First-principles data

| formula | functional | volume [Å³ per atom] | experiment |
|---|---|---|---|
| face-centered cubic Au | DFT-PBEsol | 17 | volume 16.88 Å³/atom (293 K, diffraction) |